Calculated properties

| Formula | Symmetry | Case | Functional | Remark | Result | measured |
|---|---|---|---|---|---|---|
| BaSrZnWO6 | I-4 | non-spin-polarized | HSE06 | - | calculated band-gap energy 4.65 eV | BaSrZnWO6 (Fm-3m): band gap = 3.5 eV (powder, 295 K, diffuse reflectance) |
| InNbO3 | R-3 | - | r²SCAN+rVV10 | - | volume per atom 16.8 Å^3/atom | - |
| zinc-blende CoO | F-43m | (110) surface | r²SCAN+U | - | ΔE_H* (anion site) 0.09 eV | - |
| Sr2Ga2O5(100) surface | Pbca | - | r2SCAN | - | E_ads(H2O) on a metal or metalloid ion -1.13 eV; E_ads(NH3) on a metal or metalloid ion -0.90 eV; adsorption energy difference (H2O minus NH3) at a metal or metalloid cation site -0.22 eV | - |
| cubic Pt3Al | - | - | r2SCAN | - | volume per atom 14.7 Å^3/atom | - |
| Bi8MnIr7O32 | P1 | - | r²SCANh | the magnetic order is undecided | net magnetic moment μ 0.02 μ_B/atom | - |
| β-dimagnesium diphosphate | C2/m | - | r²SCAN+rVV10 | - | B0 134 GPa | - |
| Bi2TiO5 | Cmc21 | (310) surface | band alignment in G0W0 (on r²SCAN's bands) | - | G0W0 ionization potential 7.95 eV; G0W0 electron affinity of the most stable surface 3.68 eV | - |
| TlSmTe2 | R-3m | - | HSE06 | 4f levels left out | calculated band-gap energy 0.92 eV | - |
| NiSbS3 | C2/m | - | r2SCAN | - | net magnetic moment μ 0.00 μ_B/atom | - |
| cubic barium metatitanate | Pm-3m | - | r2SCAN | - | theoretical density 6.08 g/cm^3; formation energy ΔEcp relative to the most competing phases 9 meV per atom; cohesive energy 6.45 eV atom⁻¹ | density = 6.02 g/cm³ (cubic) |
| Ta3Te4S2 | C2/m | - | r2SCAN | - | net magnetic moment μ 0.00 μ_B/atom | - |
| L21 Co2VAl | - | - | r2SCAN | - | spin polarization P of the electric current (P < 0 for minority spin) 100 %; ħω_p (minimum over directions) 2.73 eV; highest Drude plasma frequency along any direction 2.73 eV; ρ0λ 23.2 10⁻¹⁶ Ω m²; resistivity × electron MFP, best axis 23.2 10⁻¹⁶ Ω m²; ρλ figure of merit along the least favorable axis 23.2 10⁻¹⁶ Ω m² | - |
| Hf2Co2Zn | Immm | - | r2SCAN | - | theoretical density 11.63 g/cm^3; formation energy ΔEcp relative to the most competing phases 60 meV per atom; cohesive energy 5.02 eV atom⁻¹; DOS(EF) 0.49 per eV per atom | - |
| HfZr4O(11-1) surface | C2/c | - | r²SCAN+rVV10 | - | γ_surf 2.25 J m⁻² | - |
| Nb4NiGa | P4/mcc | - | r2SCAN | - | shear modulus μ 105 GPa; Young's modulus (Y) 264 GPa | - |
| SrCaO2 | P4/mmm | - | r2SCAN | - | B0 103 GPa | - |
| HfZr2SnO8 | P2 | - | r2SCAN | - | B0 170 GPa | - |
| low-barium disilicate | - | - | r2SCAN | - | theoretical density 3.76 g/cm^3; cohesive energy 6.37 eV atom⁻¹ | density = 3.73 g/cm³ (given as specific gravity) |
| Cs3(SeH)Se(130) surface | P2_1/c | - | r²SCAN+rVV10 | - | γ_surf 0.22 J m⁻² | - |
| BiMgScSe4 | P2/m | - | r²SCAN+rVV10 | - | formation energy from the elements -1.20 eV atom⁻¹ | - |
| MgBe2Se3 | Cc | - | HSE06 | - | calculated band-gap energy 3.56 eV | - |
| gadolinium zirconate pyrochlore | - | - | r2SCAN | - | maximum local magnetic moment 6.86 Bohr magnetons; μ_0M_s 0.00 T; magnetic energy difference ΔE = E_other − EFM (lowest-energy other order) -2 meV per magnetic atom | - |
| In4GeS4 | Pa-3 | - | r2SCAN | - | splitting between the lowest and next conduction bands at the conduction band minimum 1.11 eV; minimum splitting between the top two valence bands near the VBM 0.00 eV; minimum eigenvalue of the hole effective-mass tensor 1.34 m₀; mh* along the heaviest direction 1.34 m₀; depth of the highest opposite-spin valence state below the valence band maximum 0.00 eV; energy separation to the next band at the valence band maximum 0.00 eV | - |